Simulation summary

Hf2Pt2AlSb (space group P-4m2) / TASK / calculated offset of the lowest direct gap above the band gap from the TASK meta-GGA 0.02 eV
Nb3Ir5 (space group I4/mmm) / BEEF-vdW / magnetization M 0.0 μB per atom
CaV7O8 (space group Fm-3m) / r2SCAN+U / elastic shear modulus 96 GPa / E 244 GPa
Hf5Si3N (space group P63/mcm) / DFT (PBEsol) / E_form -1.1 eV/atom
Cu3SbTe4 (space group I-42m), (102) surface / r2SCAN+rVV10 / surface energy σ 0.4 J/m^2
MgSnBi2 (space group I-42d) / r2SCAN+rVV10 / incompressibility 36 GPa
CaCdGe2N4 (space group I-4) / r2SCAN+rVV10 / incompressibility 137 GPa
BiIn15Se8S16 (space group Cm) / HSEsol / E_form -0.6 eV/atom
Mg2HgI6 (space group P-1) / HSE06 hybrid DFT / magnetization M 0.0 μB per atom
LaIr2Al9 (space group P6/mmm) / r2SCAN meta-GGA / incompressibility 102 GPa
Cs2GeTe3 (space group C2/m) / r2SCAN+rVV10 / incompressibility 11 GPa
CaCrO4 (space group I41/amd), (100) surface, on: anion / r2SCAN+U / anion-site hydrogen adsorption energy ΔE_ads -0.59 eV
NaCe2Y5Th2N10 (space group P3m1) / r2SCAN meta-GGA / density 7.15 g/cm^3 / ΔE vs. competing phases 77 meV per atom / E_coh 6.16 eV/atom / total DOS at the Fermi energy 0.19 per eV per atom
Ir7Be4Si3 (space group R-3m) / r2SCAN meta-GGA / elastic shear modulus 146 GPa / E 376 GPa
MgCrO4 (space group P63mc) / r2SCAN meta-GGA / density 3.21 g/cm^3 / ΔE vs. competing phases 62 meV per atom / E_coh 4.98 eV/atom
Ti5WAlSnO (space group Pmn21), (001)-oriented surface / DFT (PBEsol) / surface energy σ 2.5 J/m^2
Nb6RhGa (space group Pm-3) / r2SCAN meta-GGA / density 8.86 g/cm^3 / ΔE vs. competing phases 17 meV per atom / E_coh 6.15 eV/atom / total DOS at the Fermi energy 1.08 per eV per atom
PrZnAsO (space group P4/nmm) / HSE06 hybrid DFT (remark: 4f levels left out) / calculated direct band gap 1.52 eV [expt.: band gap = 1.9 eV (optical)]
K3Cu3P2 (space group R-3m) / r2SCAN+rVV10 / E_form -0.4 eV/atom
LiCa2Ni2 (space group R-3m) / r2SCAN meta-GGA / cell volume per atom 25 Å^3/atom
C6H12P6O2N8Cl6 (space group P-1) / r2SCAN+rVV10 / density 2.04 g/cm^3 / ΔE vs. competing phases 159 meV per atom / E_coh 4.19 eV/atom
Ti8Ge15RuO48 (space group P1), (100)-oriented surface / r2SCAN meta-GGA / surface energy σ 0.7 J/m^2
Ba3Ca3IrGa2 (space group P-62m) / r2SCAN meta-GGA / maximum local magnetic moment 0.22 Bohr magnetons / magnetization 0.00 T / absolute spin polarisation at the Fermi level 0.00 % / energy by which FM order is favored over the best competing order -18 meV per magnetic atom
MgPtCdGa (space group P-3m1) / r2SCAN meta-GGA / incompressibility 105 GPa
α-Al2O3 / PBE0 / magnetization M 0.0 μB per atom
LaIr3 (space group R-3m) / r2SCAN meta-GGA / cell volume per atom 19 Å^3/atom
β-MoO3, (102)-oriented surface / r2SCAN+U / surface energy σ 0.3 J/m^2
Sb2SeS2 (space group R-3m) / r2SCAN+rVV10 / E_form -0.2 eV/atom
HfTi3C3N (space group Pm), (101) surface / r2SCAN meta-GGA (remark: on the HfTi3C2N2 side of (101), N next to Hf, H to C) / r2SCAN dissociative adsorption energy of NH3 (adjacent fragments) -0.82 eV
Gd2Zr2O7 (space group Cc) / r2SCAN meta-GGA / cell volume per atom 13 Å^3/atom
Y2Co2NiSi (space group Cmcm) / r2SCAN meta-GGA / cell volume per atom 16 Å^3/atom
Li3Ag14GaBr18 (space group P31m) / HSE06 hybrid DFT / calculated VBM–CBM gap 2.0 eV